Al7B16 (space group Pmmm, no. 47), ISPIN = 1 / r2SCAN meta-GGA / volume 8.7 Å³/atom
NiAl3O6 (space group R3) / r2SCAN meta-GGA / computed band gap 0.58 eV
ScWRu2 (space group Fm-3m, no. 225) / DFT (PBEsol) / formation energy -0.23 eV/atom
Co2Rh (space group P-3m1), double counting: fixed, kelvin: 600 / PBEsol+DMFT at 600 K with a fixed double counting / magnetic ions' share of the states at the poorer edge of the gap by DMFT, taken as 0 if there is no gap or a wide band sets it 0.00 %
Sn9S19 (space group R3m, no. 160), ISPIN = 1 / r2SCAN+rVV10 / volume 26.1 Å³/atom
NaCuTe (space group P4/nmm, no. 129) / r2SCAN+rVV10 / volume 22.1 Å³/atom [measured: volume 22.73 Å³/atom (diffraction)]
magnesium hafnate (MgHfO3) (space group R-3, no. 148), (0001) surface / r2SCAN meta-GGA / surface energy 1.07 J/m2
Ca2Fe2TaN5 (space group C2/m, no. 12) / r2SCAN meta-GGA / volume 12.0 Å³/atom
PdTiO4 (space group Pmn21, no. 31) / r2SCANh / volume 10.3 Å³/atom
Cr2SiBi (space group C2/m, no. 12) / r2SCAN+rVV10 / volume 17.8 Å³/atom
Ti6IrCu (space group Pm-3, no. 200) / r2SCAN meta-GGA / density 7.24 g/cm³ / energy above competing phases 25 meV/atom / cohesive energy 5.22 eV/atom / states at Fermi level 0.87 per eV per atom
HgZnF4 (space group Cmc21) / DD-r2SCANH with spin-orbit coupling / computed band gap 5.66 eV
AuAlWO6 (space group C2, no. 5), ISPIN = 1 / r2SCAN meta-GGA / formation energy -1.87 eV/atom
Heusler Co2FeSn (space group Fm-3m, no. 225) / r2SCAN meta-GGA / density 9.17 g/cm³ / energy above competing phases 59 meV/atom / cohesive energy 4.40 eV/atom / states at Fermi level 0.14 per eV per atom
PdSi6 (space group R-3m, no. 166) / r2SCAN meta-GGA / density 3.37 g/cm³ / energy above competing phases 46 meV/atom / cohesive energy 4.69 eV/atom / states at Fermi level 0.11 per eV per atom
Mn3Co4Ge (space group I4/mmm, no. 139) / r2SCAN meta-GGA / largest atomic moment 3.09 μB / magnetisation 1.65 T / size of the spin polarisation at Fermi level 91 % / lead of parallel spins over the best other order 105 meV per magnetic atom
orthorhombic CaCl2 (space group Pnnm) / the relaxation of a second structure type (r2SCAN) / computed change of the functional's gap to the rutile form -0.10 eV / change of volume to the rutile form 1.4 %
WRe2C2 (space group P63/mmc, no. 194) / r2SCAN meta-GGA / formation energy -0.10 eV/atom
Pd3Se4 (space group Fd-3m, no. 227) / r2SCAN+DMFT at 600 K with a fixed double counting / magnetic ions' share of the states at the poorer edge of the gap by DMFT, taken as 0 if there is no gap or a wide band sets it 0.00 %
Rb2PbSn (space group C2/c, no. 15) / r2SCAN+rVV10 / shear modulus 6 GPa / Young's modulus 15 GPa
CsNiO2 (space group I-42d, no. 122) / derived from the RPA on the spins' coupling (on r2SCAN+U's orbitals) / lead of the best antiparallel order over parallel spins by the RPA 290 meV per magnetic atom
(201)-oriented Nb6NiAl surface (space group Pm-3, no. 200) / r2SCAN meta-GGA / work function 4.08 eV
Zn7Fe22O40 (space group Cm, no. 8) / r2SCAN+U / density 5.15 g/cm³ / energy above competing phases 43 meV/atom
H2Si2CO3 (space group R3m, no. 160) / r2SCAN+rVV10 / volume 13.8 Å³/atom
lanthanum hydroxide oxide (LaO(OH)) (space group P21/m, no. 11), (001) surface / r2SCAN meta-GGA / ionization potential 4.98 eV
GeTaS4 (space group C2/m, no. 12) / r2SCAN+rVV10 / formation energy -0.72 eV/atom
FeO3 (space group I222) / r2SCAN+U with spin-orbit coupling / canting angle 0.44 ° / weak moment per magnetic atom 0.036 μB
GeW2S6 (space group P-3m1, no. 164) / r2SCAN+rVV10 / magnetic moment 0.00 μB/atom
Ni3PdSb3 (space group P-3m1, no. 164) / r2SCAN+rVV10 / density 9.08 g/cm³ / energy above competing phases 62 meV/atom / cohesive energy 4.17 eV/atom / states at Fermi level 0.56 per eV per atom
LiTiCoGe (space group F-43m, no. 216) / r2SCAN meta-GGA / shear modulus 99 GPa / Young's modulus 243 GPa
W4H3 (space group I-43d) / r2SCAN meta-GGA / computed band gap 0.00 eV
LaAuO3 (space group Pnma) / HSE06 hybrid DFT / computed least direct gap 2.79 eV / density 8.56 g/cm³ / energy above competing phases 103 meV/atom